DFT results

Sc2InN3 [#12], (001)-plane biaxial strain: -2.4%; WC; theoretical direct gap E_g,dir: 0.863 eV
Zn4S3Se [#156]; rSCAN; theoretical direct gap E_g,dir: 2.248 eV
fluorite-type silicon dioxide; HSE06@PBE; theoretical direct gap E_g,dir: 3.652 eV [experiment: SiO2 (P42/mnm): optical gap 8.75 eV (single crystal, 290 K, optical absorption threshold)]
B1 strontium selenide; GW (G₀W₀@PBE); theoretical direct gap E_g,dir: 4.185 eV [experiment: smallest direct gap 4.47 eV (NaCl structure, 2 K, at X)]
PtTe2 (platinum ditelluride), 2D form; DFT-PBE; theoretical direct gap E_g,dir: 1.243 eV
TiS2, sheet, on the lattice of ZrS2; PW91; theoretical direct gap E_g,dir: 0.645 eV
Ta3VO10 [#38], in the Ta3NbO10 lattice; PBEsol0; theoretical direct gap E_g,dir: 3.685 eV
GeSiN2O [#4], (010) in-plane biaxial strain of +1.5%, no out-of-plane cell relaxation; DFT (LDA); theoretical direct gap E_g,dir: 3.513 eV
BaSrZr2O6 [P4/mmm]; GLLB-SC; theoretical direct gap E_g,dir: 6.358 eV
W2Te3S, 2D form, biaxial strain ε_∥ = -1.5%; rVV10; theoretical direct gap E_g,dir: 1.310 eV
GeSi7C8 [R3m]; DFT-PBE; theoretical direct gap E_g,dir: 2.996 eV
MgO (magnesia) [#225]; DFT (r2SCAN); theoretical direct gap E_g,dir: 5.574 eV [experiment: band gap 7.7 eV (approximate)]
CsLaNF [#160]; HSE06@PBE; theoretical direct gap E_g,dir: 2.503 eV
Hf2GeSiO8 [#35]; HSE03; theoretical direct gap E_g,dir: 4.320 eV
MoSTe, 2D form, uniaxially strained by +2% along a shortest lattice vector, transverse dimensions unchanged; DFT (r2SCAN); theoretical direct gap E_g,dir: 1.372 eV
wurtzite aluminum antimonide; PBE+D3(BJ); theoretical direct gap E_g,dir: 1.039 eV [experiment: AlSb (zincblende, F-43m): smallest direct gap 2.22 eV (298 K, electroreflectance)]